First-principles data

PET-OMAD-S (machine-learned potential) predicts that delafossite CuTaN2 has a volume of 12.2 Å3/atom. Measurements on CuTaN2 (R-3m) find a volume of 12.38 Å³/atom (293 K, diffraction).
PBE+D3(BJ) predicts that LiAgSe (space group P4/nmm) (-2% biaxial strain in the (001) plane) has a volume of 17.1 Å3/atom.